| Crystal | Symmetry | Case | Functional | Calculated Eg [eV] | measured |
|---|---|---|---|---|---|
| BeZnSeTe | R3m | - | HSE06@PBE | 2.33 | - |
| rhombohedral NaInSe2 | R-3m | ε_biax = +1.2% in the (0001) plane | PBE | 1.13 | - |
| cubic CsAu | Pm-3m | +1% equibiaxial strain in (001), other strain components zero | PBEsol+D3 | 0.67 | unstrained CsAu (Pm-3m): optical gap 2.5 eV (strong excitonic absorption threshold, weaker absorption at lower energies, optical absorption) |
| hexagonal BN | P-6m2 | ε_biax = -2% in the (0001) plane | HSE06@PBE | 5.79 | unstrained BN (P-6m2): optical gap 6.04 eV (deep-UV cryogenic micro-photoluminescence of the exciton) |
| rocksalt CaSe | Fm-3m | under 2 GPa | HSE06 | 2.83 | CaSe (NaCl structure, Fm-3m) at ambient pressure: band gap 3.85 eV (2 K, indirect, X-Gamma) |
| rutile GeO2 | P42/mnm | started as Pnnm | HSE06 | 3.56 | band gap 4.68 eV (rutile) |
| cubic ordered CdS0.75Se0.25 | P-43m | - | HSE06@PBE | 1.82 | - |
| B1 RbCl | - | - | GW (G0W0@LDA) | 7.83 | band gap 8.2 eV (rocksalt, 80 K, direct, Γ15(3/2)-Γ1 interband threshold, optical absorption) |
| B1 CaTe | - | - | HSE06@PBE | 2.33 | optical gap 4.1 eV |
| SiC | P3m1 | -0.75% biaxial strain in the (0001) plane | r²SCAN+D4 | 0.83 | unstrained SiC (phase not stated): band gap 2.86 eV (single crystal, 300 K, optical absorption) |
| tetragonal ordered Hf0.5Zr0.5C | P4/mmm | - | optB88-vdW | 0.00 | - |
| tetragonal Mo3Ag | P4/mmm | - | PBE | 0.00 | - |